Simulation summary

With DD-RSH-CAM, we obtain for ordered BaMg0.5Cd0.5ZnSe3 in C2/m, no. 12 a computed band gap of 3.29 eV.

With WC, we obtain for MgGa2SnN4 in I-42m, no. 121 a hole mass (harmonic mean over directions) of 0.346 m_e.

Calculations on SbF3 (antimony trifluoride) in Ama2, no. 40 (at 2 GPa) with rVV10 (remark: doubtful: it relaxed to a cell whose proportions differ from the given one's by over 8%; without LO-TO splitting) yield a highest zone-center phonon of 510 cm-1.

Calculations on InTaO4 (indium tantalate) in C2/m, no. 12 with MACE-MPA-0 (machine-learned potential) yield a volume of 14.8 Å³/atom. Experiment gives InTaO4 (P2/c) a volume of 11.98 Å³/atom (diffraction).

Calculations on Cd2Al2Se3Te2 in P-3m1, no. 164 with HSE06+D3 yield a computed band gap of 1.81 eV.

Calculations on RuB2-type osmium diboride (+2% (001) biaxial strain) with DFT-PBEsol yield a volume of 9.3 Å³/atom. As measured, unstrained OsB2 (Pmmn) has a volume of 9.14 Å³/atom (diffraction).

With DFT-r2SCAN, we obtain for Sr2NiO3 in Immm, no. 71 a magnetic moment of 0.00 μB/atom.

With DFT-PBEsol, we obtain for B7P2As3Sb2 in R3m, no. 160 (remark: doubtful: the gap is so narrow that the bands may be inverted) a hole mass (harmonic mean over directions) of 0.305 m_e.

With DFT-r2SCAN, we obtain for Zr3N2 in R-3m, no. 166 a formation energy of -1.60 eV/atom.

Calculations on CdSn in Pm-3m, no. 221 with DFT-PBEsol yield a computed band gap of 0.00 eV.

With HSE03+SOC, we obtain for ordered Sn0.75Ge0.25O2 in C2/m, no. 12 a computed smallest direct gap of 2.622 eV.

Calculations on Zn2CdGe3As6 in C2, no. 5 with DFT-r2SCAN yield a density of 5.372 g/cm³, a mean distance to the nearest neighbour of 2.454 Å, a lattice constant a of 12.93 Å, a lattice constant b of 5.684 Å, a lattice constant c of 8.129 Å and a β of the conventional cell of 109.6 °.

With PET-MAD-S 1.6 (machine-learned potential), we obtain for L12 Pt3Ti in Pm-3m a formation energy of -0.92 eV/atom.

With DFT-PBEsol, we obtain for BaPtGaSn2 in Imm2 a computed band gap of 0.00 eV.

With DFT-PBEsol, we obtain for ordered Mg0.8Zn0.2Se in I-4m2, no. 119 an elastic constant C13 of 43.77 GPa, an elastic constant C33 of 65.38 GPa, an elastic constant C44 of 23.34 GPa, a Poisson's ratio (Hill average) of 0.350, a longitudinal speed of sound in a polycrystal of 4.468 km/s and a transverse speed of sound in a polycrystal of 2.146 km/s.

With vdW-DF-cx, we obtain for LaAl2C2 in P-3m1 a density of states within about 0.2 eV of the Fermi level of 0.251 states/eV per atom.